Simulation summary

| Compound | Symmetry | Method | Average volume per atom [Å³/atom] | observed |
|---|---|---|---|---|
| Dy$_{2}$RuGe$_{2}$ | #12 | r2SCAN | 20.4 | - |
| rock-salt GaN | #225 | r²SCANh | 9.3 | GaN (P63mc): volume = 11.52 Å³/atom (diffraction) |